| Crystal | Space group | System | Method | Remark | Result | lab value |
|---|---|---|---|---|---|---|
| FeNi5 | No. 65 | - | r2SCAN | - | density of states within about 0.2 eV of the Fermi energy 0.693 states/eV per atom; spin polarization around the Fermi energy -59.91 %; largest local magnetic moment (spin contribution) 3.089 μ_B | - |
| BaCuGe2Zn | No. 119 | - | PBEsol | - | atomic volume 20 Å³ per atom | - |
| WMo3N4 | C2/m | - | SevenNet-0 (machine-learned potential) | - | compression modulus 351 GPa | - |
| Ga3Ge2O14Sr3Ta | No. 150 | (0001)-plane biaxial strain: +1% | DD-r²SCANH | - | computed band gap 6.9 eV | - |
| CaLiBi | P63/mmc | - | AM05 | - | atomic volume 25 Å³ per atom | - |
| Co2FeSn | No. 123 | (001)-plane biaxial strain: -0.8% | PBEsol | - | strain perpendicular to the (001) plane 1.276 % | - |
| Cl5Sb | No. 194 | - | LDA | - | atomic volume 28 Å³ per atom | volume 32.43 Å³/atom (diffraction) |
| HfSnTe8Zr2 | No. 10 | - | rVV10 | - | lowest zone-centre optic mode frequency (negative when imaginary) 19.65 cm-1 | - |
| Br4C4S3 | No. 2 | under 3 GPa | DD-r²SCANH | - | computed band gap 2.8 eV | - |
| Al2InP3 | No. 12 | under 1 GPa | LDA | doubtful | electron effective mass m* 0.23 m_e | - |
| Hf2MoSi2 | No. 12 | - | PBEsol | - | average distance from the Mo site to its 4 nearest neighbors 2.475 Å | - |
| Ni3Sn4 | C2/m | -1.2% uniaxial strain along [100] | HSEsol | doubtful: the average over energy may be far from the value at the Fermi level itself, and can even change the other way | density of states within about 0.2 eV of the Fermi energy 0.314 states/eV per atom | - |